Calculated properties

K4Si23 (#223); optB88-vdW; E_form -0.03 eV/atom
La2O2(SO4) (C2/c); optB86b-vdW; E_form -2.88 eV/atom
Ru2VSi (#225); vdW-DF-cx; E_form -0.57 eV/atom
Cu2MnIn (Fm-3m); LDA; E_form 0.19 eV/atom
Pb2Nb2O3(SeO3)4 (#15); optB86b-vdW; E_form -1.56 eV/atom
HoAu3 (Pmmn); rev-vdW-DF2; E_form -0.77 eV/atom
P2Se5 (P21/c); rVV10; E_form 0.02 eV/atom
Ni2MnGa (#225); optB88-vdW; E_form -0.25 eV/atom [experimental value: formation enthalpy = -119 kJ/mol (give or take 0.04, by high-temperature direct reaction calorimetry)]